trigonal CaBa2O3 (space group P-3m1); G0W0@r2SCAN; calculated difference between the direct and fundamental G0W0 band gaps without excitonic effects 0.13 eV
monoclinic InSb2Se3S3 (space group P2/m); r2SCAN+rVV10; cell volume per atom 24.8 A^3/atom
tetragonal Ru2USi2 (space group I4/mmm); r2SCAN; cell volume per atom 16.6 A^3/atom [expt.: volume 17.16 Å³/atom (diffraction)]
tetragonal Bi2SrO2F4 (space group I4/mmm); G0W0 with spin-orbit coupling; calculated bandgap energy 4.20 eV
BaCu2Si (space group P63/mmc), (10-13) surface; r2SCAN; work function 2.89 eV
NaBi3O3SICl (space group Pmma); r2SCAN+rVV10; total magnetic moment per atom 0.00 Bohr magnetons per atom
tetragonal Cd3Mg3Te2Se4 (space group P-4m2), (116) surface plane; r2SCAN+rVV10; surface energy γ 0.48 J m⁻²
cubic Ga6Rh6La4Na (space group Im-3m); r2SCAN; density ρ 7.72 g/cm³; E_coh per atom 4.67 eV atom⁻¹; electronic DOS g(EF) 0.655 per eV per atom
CsSc5Zr2Te12 (space group C2/m); r2SCAN+rVV10; average surface energy of the equilibrium crystal shape 0.33 J m⁻²; area fraction of the dominant facet family in the Wulff shape 51 %; flatness of the equilibrium crystal shape 2.23; elongation of the equilibrium crystal shape 1.07; sphericity Ψ of the equilibrium particle shape 0.80; 5 nm particle formation energy -1.220 eV atom⁻¹
orthorhombic Tl2La5 (space group Pnma); r2SCAN; total magnetic moment per atom 0.06 Bohr magnetons per atom
TaPt3 (space group Pmmn), (010) surface, slab: large; BEEF-vdW, on RPBE's structures; E_ads(C) from BEEF-vdW 2.49 eV; E_ads(O) from BEEF-vdW -0.81 eV; E_ads(C) − E_ads(O) (BEEF-vdW) 3.31 eV
orthorhombic Cu2Ni4Te3O12 (space group P2_12_12); r2SCAN+U; density ρ 5.82 g/cm³; energy above the convex hull of competing phases 32 meV atom⁻¹
cubic KPO3 (space group P2_13); r2SCAN; total magnetic moment per atom 0.00 Bohr magnetons per atom
orthorhombic B2AsP (space group Cmmm), hydrogen interstitial; the study of a defect (r2SCAN, against HSE06's band edges); ΔEf of the defect at midgap under optimal growth conditions for its formation 2.41 eV
Th2N2Po (space group I4/mmm); HSEsol; calculated min. direct gap 2.02 eV; bandgap calculated with spin–orbit coupling (SOC) 1.19 eV; density ρ 10.57 g/cm³; energy above the convex hull of competing phases -372 meV atom⁻¹
tetragonal Zr3Te2 (space group I4/mmm); optB86b-vdW; total magnetic moment per atom 0.00 Bohr magnetons per atom
orthorhombic MoBAs (space group Pmma); r2SCAN; cell volume per atom 13.9 A^3/atom
orthorhombic SnBa2P2Te (space group Pnma); r2SCAN+rVV10; cell volume per atom 33.3 A^3/atom
K6Bi2O (space group C2/c); r2SCAN+rVV10; density ρ 3.62 g/cm³; energy above the convex hull of competing phases 36 meV atom⁻¹; E_coh per atom 2.24 eV atom⁻¹
monoclinic In17CuSb6S36 (space group Pm), (102) surface plane; r2SCAN (remark: may be polar); surface energy γ 0.24 J m⁻²
orthorhombic ZnPt2 (space group Pnma); r2SCAN; formation enthalpy -0.45 eV atom⁻¹
Rb2CoTe3O12 (space group Pmna); r2SCAN+U; G 85 GPa; elastic modulus (E) 208 GPa
orthorhombic HfCuCsS3 (space group Cmcm); HSE06; calculated bandgap energy 1.67 eV [expt.: band gap 1.7 eV (powder, diffuse reflectance)]
orthorhombic WCuAgTe4 (space group I222); r2SCAN+rVV10; G 15 GPa; elastic modulus (E) 38 GPa
Cr5O12 (space group P213); r2SCAN+U; largest local moment 2.28 μB; magnetization 0.00 T; min(E_non-FM) − EFM -12 meV per magnetic atom
orthorhombic GaAsO4 (space group Pna2_1); r2SCAN; G 12 GPa; elastic modulus (E) 22 GPa
orthorhombic RhTe2 (space group Pnma), (001) surface plane; RPBE; E_ads(H) from RPBE 0.01 eV; CH3 adsorption energy (RPBE) 0.61 eV; ΔE_H* − ΔE_CH3* from RPBE -0.60 eV
orthorhombic Sr6C (space group Pnma); r2SCAN+D3; formation enthalpy 0.12 eV atom⁻¹
tetragonal WLa2O6 (space group I4_1/acd), (116) surface plane; r2SCAN; surface energy γ 0.63 J m⁻²
monoclinic TiO2 (space group C2/m); HSE06; cell volume per atom 10.9 A^3/atom [expt.: TiO2 (P42/mnm): volume 10.39 Å³/atom (diffraction)]
orthorhombic LuLaO3 (space group Ibca); HSE06; cell volume per atom 16.1 A^3/atom
natisite-type VLi2SiO5; r2SCAN; formation enthalpy -2.73 eV atom⁻¹